Simulation summary

With rev-vdW-DF2, we obtain for the (11-20) surface of MoWN2 [P-6m2] (5.7 Å film) a WF of 4.68 eV.

Calculations on a (1 1 1) slab of body-centered cubic K (film thickness 7.5 Å) with GGA-PBE yield a WF of 2.21 eV. In the lab, K (A2 (bcc), Im-3m) shows a work function of 2.25 eV (photoelectric).

Calculations on a (0 1 0) slab of monoclinic Ni2GeSi [P2_1/m] (film thickness 6.7 Å) with PW91 yield a WF of 4.74 eV.

Calculations on a (0 1 0) slab of orthorhombic TaWSi4 [Cmmm] (film thickness 15.9 Å) with GGA-PBE yield a WF of 4.42 eV.

Calculations on a (1 1 0) slab of inverse Heusler Mn2CoAl (film thickness 8.0 Å) with PBE+D2 (remark: doubtful) yield a WF of 4.82 eV.

Calculations on a (0 0 1) slab of beta-tin Si (film thickness 5.3 Å) with r²SCAN yield a WF of 4.00 eV. In the lab, Si (Fd-3m) shows a work function of 4.85 eV (single crystal, (001) face, 2x1 reconstructed clean surface).

With r²SCAN, we obtain for the (001) surface of FeB-type TiSi [Pnma] (5.0 Å film) a WF of 4.34 eV.

With GGA-PBE, we obtain for a (111)-cut slab of Ir2P (roughly 10 angstroms thick) a WF of 4.96 eV.

With GGA-PBEsol, we obtain for the (11-20) surface of Ag2CuAl [P3m1] (8.5 Å film) a WF of 4.39 eV.

Calculations on a (100)-cut slab of CaPd2As2 (with a thickness of about 9 Å, orientation given in the ordered crystal's own axes) with GGA-PBE yield a WF of 4.12 eV.

Calculations on the (010) surface of WMo2 [Fmmm] (6.7 Å film) with GGA-PBEsol yield a WF of 4.86 eV.

Calculations on the (11-20) surface of AgCuAl3 [P3m1] (6.3 Å film) with SCAN yield a WF of 4.61 eV.

Calculations on a freestanding sheet of LaTe3 with WC yield a WF of 5.34 eV.

Calculations on a (110)-cut slab of WGeSi (roughly 12 angstroms thick) with rSCAN yield a WF of 4.43 eV.

Calculations on the (10-10) surface of NiAs-type VP [P63/mmc] (5.4 Å film) with GGA-PBE yield a WF of 4.89 eV.

With GGA-PBEsol, we obtain for a (1 0 0) slab of tetragonal CrNi3 [I4/mmm] (film thickness 5.2 Å) (remark: not the ground state) a WF of 4.82 eV.

With LDA, we obtain for a (1 1 0) slab of cubic MnFe2Si [Fm-3m] (film thickness 7.8 Å) (remark: doubtful) a WF of 5.12 eV.

Calculations on a (101)-cut slab of AgO (approx. thickness 8 Å, N instead of the outermost O) with GGA-PBEsol yield a WF of 5.51 eV.

With GGA-PBEsol, we obtain for a (1 0 0) slab of tetragonal Si4C [I-4m2] (film thickness 5.3 Å) (remark: doubtful: the cells may differ in a second way, such as a distortion that only some of them made, so their differences needn't come from the stated change) a WF of 5.09 eV.

Calculations on a (1 1 0) slab of B2 NiAl (film thickness 12.3 Å) with GGA-PBEsol yield a WF of 4.85 eV. In the lab, it shows a work function of 4.81 eV (CsCl structure (B2), (110) face, photoemission low-energy cutoff).

Calculations on a (11-20) slab of trigonal NiZnSn2 [P-3m1] (film thickness 4.2 Å) with GGA-PBEsol yield a WF of 4.48 eV.

Calculations on a freestanding sheet of monoclinic NbMoS3Se [Cm] (layer count 1) with PBE+D3(BJ) (remark: doubtful) yield a WF of 5.92 eV.

With LDA, we obtain for a (10-10) slab of hexagonal SiC [P6_3/mmc] (film thickness 5.0 Å) a WF of 5.96 eV. When SiC (phase not stated) is measured, the work function is 3.5 eV (apparent (Richardson) work function, thermionic emission).

With optB88-vdW, we obtain for a freestanding sheet of CrWMo2As4I4 (remark: doubtful) a WF of 3.43 eV.